Simulation summary

CdCuP in P63/mmc; PW91; electronic density of states near the Fermi level (within about 0.2 eV): 0.281 states/eV per atom
AuCuSn2 in P-3m1; DFT (LDA); electronic density of states near the Fermi level (within about 0.2 eV): 0.309 states/eV per atom; Fermi-surface average of v_F: 11.71 10⁵ m/s; free-carrier plasma energy averaged over all directions: 8.034 eV; intraband plasma frequency ω_p (E ∥ ab): 8.465 eV; free-carrier plasma energy in the c direction: 7.093 eV; bulk resistivity × MFP, directional mean: 9.529 10⁻¹⁶ Ω m²
NbSiC2 in P3m1; DFT (LDA) (remark: doubtful: the average over energy may be far from the value at the Fermi level itself, and can even change the other way); electronic density of states near the Fermi level (within about 0.2 eV): 0.593 states/eV per atom
Cu3P (tricopper phosphide) in P63/mmc; PBE+D3; electronic density of states near the Fermi level (within about 0.2 eV): 0.075 states/eV per atom
RhNiTi2 in P4/mmm; WC; electronic density of states near the Fermi level (within about 0.2 eV): 1.129 states/eV per atom; Fermi-surface average of v_F: 2.759 10⁵ m/s
TaNi2 in I4/mmm; DFT (r2SCAN); electronic density of states near the Fermi level (within about 0.2 eV): 0.393 states/eV per atom; Fermi-surface average of v_F: 4.523 10⁵ m/s
ordered Hf0.5Zr0.5C in P4/mmm, cell parameters taken from HfTaC2; DFT (PBE); electronic density of states near the Fermi level (within about 0.2 eV): 0.134 states/eV per atom
beta1-trinickel silicide, pressurized to 1.5 GPa; DFT (PBE) (remark: doubtful); electronic density of states near the Fermi level (within about 0.2 eV): 0.458 states/eV per atom
Ti2TaC3 in P-3m1; optB86b-vdW; electronic density of states near the Fermi level (within about 0.2 eV): 0.263 states/eV per atom
WSiC2 in P63mc; DFT (r2SCAN); electronic density of states near the Fermi level (within about 0.2 eV): 0.325 states/eV per atom
TiMoC in P3m1; revPBE; electronic density of states near the Fermi level (within about 0.2 eV): 0.626 states/eV per atom; Fermi-surface average of v_F: 1.966 10⁵ m/s
ordered Ti0.5Hf0.5C in I41/amd, cell parameters taken from TiTaC2; DFT (r2SCAN); electronic density of states near the Fermi level (within about 0.2 eV): 0.122 states/eV per atom
ε-zirconium(II) hydride, pressurized to 10 GPa; DFT (LDA); electronic density of states near the Fermi level (within about 0.2 eV): 0.162 states/eV per atom; Fermi-surface average of v_F: 5.106 10⁵ m/s
InTe (indium(II) telluride) in Fm-3m; DFT (r2SCAN); electronic density of states near the Fermi level (within about 0.2 eV): 0.469 states/eV per atom; Fermi-surface average of v_F: 9.650 10⁵ m/s
Co2ZrSi2 in I4/mmm; r²SCAN+rVV10; electronic density of states near the Fermi level (within about 0.2 eV): 0.433 states/eV per atom
CaPd2Si2 in I4/mmm; AM05; electronic density of states near the Fermi level (within about 0.2 eV): 0.528 states/eV per atom
HfTi2N3 in I4/mmm; optB88-vdW; electronic density of states near the Fermi level (within about 0.2 eV): 0.362 states/eV per atom
Li3Au in Fm-3m, +3% uniaxial strain along [001]; DFT (PBE); electronic density of states near the Fermi level (within about 0.2 eV): 0.329 states/eV per atom; Fermi-surface average of v_F: 7.409 10⁵ m/s; strain energy per atom: 0.380 meV atom⁻¹; uniaxial stress (tension positive): 0.237 GPa
MgCu2-type BaRh2; DFT (PBEsol); electronic density of states near the Fermi level (within about 0.2 eV): 1.343 states/eV per atom; spin polarisation in the vicinity of the Fermi level: -3.21 %; maximum spin magnetic moment on a single atom: 0.046 μ_B
B2 ScAg; DFT (r2SCAN); electronic density of states near the Fermi level (within about 0.2 eV): 0.712 states/eV per atom; Fermi-surface average of v_F: 5.254 10⁵ m/s; free-carrier plasma energy averaged over all directions: 5.372 eV; bulk resistivity × MFP, directional mean: 9.935 10⁻¹⁶ Ω m²
C15 Laves phase BaPd2 in Fd-3m; rev-vdW-DF2; electronic density of states near the Fermi level (within about 0.2 eV): 0.337 states/eV per atom
CsCl-type rhodium aluminide, pressurized to 4.5 GPa; rev-vdW-DF2; electronic density of states near the Fermi level (within about 0.2 eV): 0.251 states/eV per atom; Fermi-surface average of v_F: 5.649 10⁵ m/s
CuPt in P-6m2; DFT (PBEsol) (remark: doubtful); electronic density of states near the Fermi level (within about 0.2 eV): 0.426 states/eV per atom
rock-salt HfN in Fm-3m, at 1.5 GPa; DFT (r2SCAN); electronic density of states near the Fermi level (within about 0.2 eV): 0.298 states/eV per atom; Fermi-surface average of v_F: 11.11 10⁵ m/s; free-carrier plasma energy averaged over all directions: 9.382 eV; bulk resistivity × MFP, directional mean: 6.558 10⁻¹⁶ Ω m²; vs experiment: HfN (Fm-3m): plasma energy 8.01 eV (film, 295 K, Drude-Lorentz fit to published optical spectra)
Ni3Sn-type La3Al in P63/mmc; DFT (r2SCAN); electronic density of states near the Fermi level (within about 0.2 eV): 1.069 states/eV per atom
hexagonal close-packed elemental lead; MS2; electronic density of states near the Fermi level (within about 0.2 eV): 0.561 states/eV per atom; Fermi-surface average of v_F: 10.36 10⁵ m/s
LaMg3 in Fm-3m; DFT (LDA); electronic density of states near the Fermi level (within about 0.2 eV): 0.519 states/eV per atom; Fermi-surface average of v_F: 5.378 10⁵ m/s
Ag (metallic silver) in Fm-3m, -3% biaxial strain in (001), no Poisson relaxation; SCC-DFTB (tight binding); electronic density of states near the Fermi level (within about 0.2 eV): 0.320 states/eV per atom; Fermi-surface average of v_F: 12.02 10⁵ m/s; strain energy per atom: 24.05 meV atom⁻¹; ⟨σ_∥⟩ (tension positive): -7.132 GPa
NiAs-type AuSn, pressurized to 6 GPa; PBE+D3(BJ); electronic density of states near the Fermi level (within about 0.2 eV): 0.318 states/eV per atom; Fermi-surface average of v_F: 11.54 10⁵ m/s
Ti2AlC MAX phase, biaxially strained by +2% in the (0001) plane; DFT (PBEsol); electronic density of states near the Fermi level (within about 0.2 eV): 0.329 states/eV per atom; strain energy per atom: 11.62 meV atom⁻¹; ⟨σ_∥⟩ (tension positive): 6.628 GPa
kotulskite (palladium monotelluride); DFT (PBEsol); electronic density of states near the Fermi level (within about 0.2 eV): 0.472 states/eV per atom; Fermi-surface average of v_F: 6.004 10⁵ m/s; free-carrier plasma energy in the c direction: 6.815 eV; bulk resistivity × MFP, directional mean: 9.381 10⁻¹⁶ Ω m²; ρλ perpendicular to the c-axis: 11.60 10⁻¹⁶ Ω m²; out-of-plane (c-axis) ρλ product: 6.787 10⁻¹⁶ Ω m²
AlB2-type VB2 in P6/mmm; DFT (PBEsol); electronic density of states near the Fermi level (within about 0.2 eV): 0.393 states/eV per atom; Fermi-surface average of v_F: 5.021 10⁵ m/s; free-carrier plasma energy averaged over all directions: 6.166 eV; intraband plasma frequency ω_p (E ∥ ab): 5.883 eV; free-carrier plasma energy in the c direction: 6.696 eV; bulk resistivity × MFP, directional mean: 7.102 10⁻¹⁶ Ω m²